DFT results

compound, space group, case, functional, remark, result, observed
LaMg₄Sr₃, P4/mmm, "Ca incorporated on the Sr sublattice (8-fold site), 1 out of 12", DFT (r2SCAN), -, a-axis lattice constant 4.116 angstrom; unit cell dimension c 16.53 angstrom; average nearest-neighbor distance at the 8-coordinate dopant site 3.477 angstrom; volume change per atom -0.957 %, -
Al₂In₃N₃P₂, Cm, "Pb incorporated on the In sublattice (site 2 of 3), 1 out of 9", DFT (r2SCAN), -, a-axis lattice constant 18.63 angstrom; lattice parameter b 3.634 angstrom; unit cell dimension c 5.168 angstrom; average nearest-neighbor distance at the 4-coordinate dopant site 2.445 angstrom; volume change per atom 1.502 %, -
MnIr4, I4/m, -, DFT (r2SCAN), not the ground state, a-axis lattice constant 6.046 angstrom; unit cell dimension c 3.845 angstrom; ρ_calc 19.47 g/cm^3; average nearest-neighbor distance 2.680 angstrom; shortest nearest-neighbor distance 2.679 angstrom, -
wurtz-stannite CdAg₂SiS₄, -, "Hf incorporated on the Cd sublattice, 1 out of 4", DFT (r2SCAN), -, a-axis lattice constant 7.717 angstrom; lattice parameter b 7.000 angstrom; unit cell dimension c 6.602 angstrom; average nearest-neighbor distance at the 4-coordinate dopant site 2.454 angstrom; volume change per atom 0.199 %, -
Al₂AgCo, P3̄m1, -, DFT (PBEsol), -, a-axis lattice constant 2.823 angstrom; unit cell dimension c 8.124 angstrom, -
Mo₃TiS₂Se₆, P3m1, "Ta incorporated on the Mo sublattice (site 2 of 3), 1 out of 12", r2SCAN+rVV10, -, a-axis lattice constant 3.322 angstrom; unit cell dimension c 25.58 angstrom; average nearest-neighbor distance at the 6-coordinate dopant site 2.555 angstrom; volume change per atom 0.298 %, -
Al₂Rh₆B, Fm3̄m, -, DFT (r2SCAN), -, a-axis lattice constant 7.805 angstrom, -
Al₆PAs₅, C222, -, DFT (r2SCAN), -, a-axis lattice constant 5.647 angstrom; lattice parameter b 16.91 angstrom; unit cell dimension c 5.647 angstrom, -
ordered In₂.₅Ga₀.₅N₂Sb, Cm, "As incorporated on the N sublattice (site 3 of 4), 12.5% As doping", DFT (r2SCAN), -, a-axis lattice constant 14.62 angstrom; lattice parameter b 3.889 angstrom; unit cell dimension c 9.124 angstrom; average nearest-neighbor distance at the 4-coordinate dopant site 2.573 angstrom; volume change per atom 5.674 %, -
VZn₂O₄, C2/m, -, DFT (PBEsol), -, a-axis lattice constant 10.77 angstrom; lattice parameter b 3.028 angstrom; unit cell dimension c 5.080 angstrom; ρ_calc 5.221 g/cm^3; average nearest-neighbor distance 1.886 angstrom; β (conventional cell) 109.4 degrees, VZn2O4 (Fd-3m): density = 5200 kg/m³
NiPt₅Fe₄, P4/mmm, "Mn incorporated on the Pt sublattice (site 3 of 3), 10% Mn doping", DFT (r2SCAN), -, a-axis lattice constant 2.708 angstrom; unit cell dimension c 18.72 angstrom; average nearest-neighbor distance at the 12-coordinate dopant site 2.714 angstrom; volume change per atom -0.119 %, -
V₂Ti₂Ta₃C₇, R3̄m, "Ge incorporated on the C sublattice (next to 3 Ta and 3 Ti), 14.3% Ge doping", DFT (r2SCAN), -, a-axis lattice constant 3.075 angstrom; unit cell dimension c 57.27 angstrom; average nearest-neighbor distance at the 6-coordinate dopant site 2.827 angstrom; volume change per atom 9.102 %, -
SnGe₆S₃Te₄, Cm, "I incorporated on the S sublattice (next to 3 Ge), 1 out of 6", DFT (PBEsol), -, a-axis lattice constant 7.255 angstrom; lattice parameter b 27.51 angstrom; unit cell dimension c 4.206 angstrom; average nearest-neighbor distance at the 3-coordinate dopant site 3.034 angstrom; volume change per atom 2.165 %, -
Zn₅Rh₅Sr₂, Pmmm, -, DFT (PBEsol), -, a-axis lattice constant 4.017 angstrom; lattice parameter b 5.531 angstrom; unit cell dimension c 9.199 angstrom, -
Cu₄La₂MgSi₃, C222, -, DFT (r2SCAN), -, a-axis lattice constant 5.898 angstrom; lattice parameter b 5.907 angstrom; unit cell dimension c 10.22 angstrom, -
Sn₂Ag₂Ba, I4/mmm, -, DFT (r2SCAN), -, a-axis lattice constant 4.844 angstrom; unit cell dimension c 11.52 angstrom; ρ_calc 7.255 g/cm^3; average nearest-neighbor distance 2.996 angstrom; shortest nearest-neighbor distance 2.815 angstrom, "a = 4.81, c = 11.35 Å (diffraction), density = 7.47 g/cm³ (ThCr2Si2 type, X-ray density, X-ray diffraction)"
Ga3TeSeS, Cm, -, HSE06+D3, -, a-axis lattice constant 16.99 angstrom; lattice parameter b 3.822 angstrom; unit cell dimension c 12.11 angstrom; ρ_calc 4.681 g/cm^3; average nearest-neighbor distance 2.434 angstrom; β (conventional cell) 126.1 degrees, -
WPd6Zn, P4/mmm, "Fe substituting for Pd (next to 8 Pd, 2 W and 2 Zn), 1 in 24", DFT (r2SCAN), -, a-axis lattice constant 3.888 angstrom; unit cell dimension c 7.742 angstrom; average nearest-neighbor distance at the 12-coordinate dopant site 2.720 angstrom; volume change per atom -0.407 %, -
sanmartinite (WZnO₄), -, "Sb incorporated on the Zn sublattice, 1 out of 4", DFT (r2SCAN), -, a-axis lattice constant 4.792 angstrom; lattice parameter b 5.704 angstrom; unit cell dimension c 5.045 angstrom; average nearest-neighbor distance at the 6-coordinate dopant site 2.213 angstrom; volume change per atom 4.806 %, -
MAX-phase GaTi₂N, -, "Ta incorporated on the Ti sublattice, 1 out of 16", DFT (r2SCAN), -, a-axis lattice constant 2.999 angstrom; unit cell dimension c 13.30 angstrom; average nearest-neighbor distance at the 3-coordinate dopant site 2.135 angstrom; volume change per atom 0.421 %, -
Al₃Ru₅Ta₂, P1̄, -, DFT (r2SCAN), -, a-axis lattice constant 4.327 angstrom; lattice parameter b 5.277 angstrom; unit cell dimension c 6.852 angstrom, -
CuSe2Br, P21/c, "Cl substituting for Se (site 1 of 2), 1 in 16", r2SCAN+D3(BJ), -, a-axis lattice constant 7.784 angstrom; lattice parameter b 4.843 angstrom; unit cell dimension c 11.85 angstrom; average nearest-neighbor distance at the 3-coordinate dopant site 2.634 angstrom; volume change per atom 0.004 %, -
TiHf₂SSe₅, Cm, "Br incorporated on the Se sublattice (site 5 of 5), 1 out of 15", r2SCAN+D3(BJ), -, a-axis lattice constant 13.84 angstrom; lattice parameter b 3.672 angstrom; unit cell dimension c 8.819 angstrom; average nearest-neighbor distance at the 3-coordinate dopant site 2.776 angstrom; volume change per atom 0.648 %, -
PbIn₂ThTe₄, P2/m, -, DFT (r2SCAN), -, a-axis lattice constant 7.953 angstrom; lattice parameter b 4.590 angstrom; unit cell dimension c 8.370 angstrom, -
PdV₅, C2/m, "Cu incorporated on the Pd sublattice, 1 out of 4", DFT (r2SCAN), -, a-axis lattice constant 4.355 angstrom; lattice parameter b 12.22 angstrom; unit cell dimension c 3.002 angstrom; average nearest-neighbor distance at the 14-coordinate dopant site 2.765 angstrom; volume change per atom -0.822 %, -
Al₃FeZr₃Si₂, P6̄2m, "Hf incorporated on the Zr sublattice, 11.1% Hf doping", DFT (r2SCAN), -, a-axis lattice constant 6.595 angstrom; unit cell dimension c 3.923 angstrom; average nearest-neighbor distance at the 11-coordinate dopant site 2.917 angstrom; volume change per atom -0.280 %, -
Mg9Si5, P63/m, "Pb substituting for Si (site 3 of 3), 1 in 10", DFT (r2SCAN), -, a-axis lattice constant 7.203 angstrom; unit cell dimension c 12.39 angstrom; average nearest-neighbor distance at the 9-coordinate dopant site 2.958 angstrom; volume change per atom 2.573 %, -
WTa₅C₆, C2/m, "Ge incorporated on the C sublattice (next to 4 Ta and 2 W), 1 out of 18", DFT (r2SCAN), -, a-axis lattice constant 10.55 angstrom; lattice parameter b 3.179 angstrom; unit cell dimension c 9.015 angstrom; average nearest-neighbor distance at the 6-coordinate dopant site 2.467 angstrom; volume change per atom 3.605 %, -
ZnBeTe₂, Cm, -, DFT (r2SCAN), -, a-axis lattice constant 13.77 angstrom; lattice parameter b 4.153 angstrom; unit cell dimension c 7.230 angstrom, -
ZnRuSr₂O₆, C2/m, "Na incorporated on the Sr sublattice, 1 out of 8", DFT (r2SCAN), -, a-axis lattice constant 9.596 angstrom; lattice parameter b 5.540 angstrom; unit cell dimension c 5.605 angstrom; average nearest-neighbor distance at the 12-coordinate dopant site 2.806 angstrom; volume change per atom -0.862 %, -
Zr6Si2O15F, Cm, far pair, DFT (r2SCAN), "doubtful: the cells may differ in a second way, such as a distortion that only some of them made, so their differences needn't come from the stated change", a-axis lattice constant 21.66 angstrom; lattice parameter b 6.968 angstrom; unit cell dimension c 7.158 angstrom, -
HfBaS₃, R3̄c, "Sr incorporated on the Ba sublattice, 1 out of 6", DFT (r2SCAN), -, a-axis lattice constant 7.080 angstrom; unit cell dimension c 16.95 angstrom; average nearest-neighbor distance at the 9-coordinate dopant site 3.325 angstrom; volume change per atom -0.673 %, -